DFT results

We ran r²SCAN+SOC on trigonal W$_{2}$RuIr$_{4}$Cu (11$\bar{2}$0) (P3m1, #156) (5.5 Å thick film) and found that its calculated band gap is 0.00 eV.
When monoclinic BaSiSe$_{3}$ (001) (C2/m, #12) (21.3 Å thick film) is calculated with PBEsol, the calculated band gap is 2.11 eV.
We ran HSE03 on orthorhombic YAgSe$_{2}$ (001) (P2$_{1}$2$_{1}$2$_{1}$, #19) (6.8 Å thick film) and found that its calculated band gap is 3.01 eV.
When orthorhombic VWMo$_{2}$Si$_{8}$ (Cmm2, #35) is calculated with HSE06, the calculated band gap is 0.00 eV.
When a (11-20) film of Ba6Pd2Zn (about 8 Å thick (on the ordered crystal's own axes), with La for the outermost Ba) is calculated with vdW-DF3-opt2, the calculated band gap is 0.00 eV.
When monoclinic ordered Sn$_{0.25}$Ge$_{0.75}$Se$_{0.5}$Te$_{0.5}$ (Cm, #8) is calculated with GW (G₀W₀@PBEsol) (remark: doubtful: the k-points may have missed a band edge, or a crossing of bands), the calculated band gap is 0.38 eV.
When a (110) thin film of LaY$_{3}$In$_{2}$ (approximately 9 Å in thickness, {10-10}-oriented in the parent hexagonal frame, aluminum in place of the outermost indium) is calculated with HSE06, the calculated band gap is 0.00 eV.
We ran HSE06 on orthorhombic ordered CaPb$_{2}$Se$_{1.5}$S$_{1.5}$ (Pmmm, #47) and found that its calculated band gap is 1.66 eV.
We ran r²SCAN on a (10-10) film of RuB (about 12 Å thick) and found that its calculated band gap is 0.00 eV.
We ran HSE06 on tetragonal LaSnSe (100) (I4/mmm, #139) (8.4 Å thick film) and found that its calculated band gap is 0.00 eV.
When the (110) surface of cubic Ba$_{2}$CaWO$_{6}$ (barium calcium tungstate) (Fm$\bar{3}$m, #225) (5.9 Å thick film) is calculated with HISS+SOC, the calculated band gap is 4.40 eV. As measured, bulk Ba2CaWO6 (I4/m) has a band gap of 3.6 eV (powder, diffuse reflectance).
We ran LDA on monoclinic CdHg$_{4}$ZnS$_{6}$ (010) (Cm, #8) (18.4 Å thick film) and found that its calculated band gap is 0.46 eV.